DFT results

In the lab, Sb (R-3m) shows a volume of 29.96 Å³/atom (4 K, diffraction).
Q: What does PBEsol give for rhombohedral Sb (space group #166)?
A: The V/N is 30 Å^3/atom.

Q: What does PBEsol give for a 2D sheet of GaTe (-0.75% uniaxial strain along the shortest lattice vector)?
A: The strain-induced change in total energy is 0.444 meV/atom and the uniaxial stress (tension positive) is -0.450 N/m.

Q: What does AM05 give for Fe4InAlB4 (space group #65) (remark: not the ground state; doubtful: it includes the strain energy of another functional's geometry)?
A: The E_f is -0.3 eV atom⁻¹.

In experiments on GaSb (F-43m), the highest zone-centre phonon is 225.6 cm⁻¹ (zinc blende, Raman scattering).
Q: What does r2SCAN give for zinc-blende GaSb (remark: without LO-TO splitting)?
A: The highest phonon wavenumber at q = 0 (without LO–TO splitting) is 224 cm⁻¹.

Q: What does GFN1-xTB (tight binding) give for SnGeSi14 (space group #115) (remark: without LO-TO splitting)?
A: The highest phonon wavenumber at q = 0 (without LO–TO splitting) is 452 cm⁻¹.

Q: What does rev-vdW-DF2 give for V2S3Te (space group P3m1)?
A: The density is 4.760 g/cc, the mean nearest-neighbour distance is 2.412 angstrom, the a is 3.264 angstrom, the unit-cell edge length c is 24.63 angstrom and the V-site bond length averaged over the 6 nearest neighbours is 2.445 angstrom.

Task: estimate the PBE+D3(BJ) result for BiSbSe3 (space group #8).
Answer: V/N 27 Å^3/atom

Q: What does PET-OMat-S (machine-learned potential) give for Hg5SSe3Te (space group #44)?
A: The V/N is 31 Å^3/atom.

Q: What does PBE+D4 give for CdZnO2 (space group #160) (ε_biax = -0.5% in the (11-20) plane)?
A: The V/N is 14 Å^3/atom.

Task: estimate the r2SCAN0 result for ScCu2GaO4 (space group #164) (under 3 GPa pressure).
Answer: computed energy band gap 3.6 eV

Task: estimate the r2SCAN+rVV10 result for Mo2SSe3 (space group P3m1) (remark: doubtful: it includes the strain energy of another functional's geometry).
Answer: E_f -0.8 eV atom⁻¹

Q: What does SevenNet-l3i5 (machine-learned potential) give for a 2D sheet of TaSnS2Se2 (strained +0.8% along both in-plane axes)?
A: The strain-induced change in total energy is 0.839 meV/atom and the mean in-plane 2D stress (positive = tensile) is 0.414 N/m.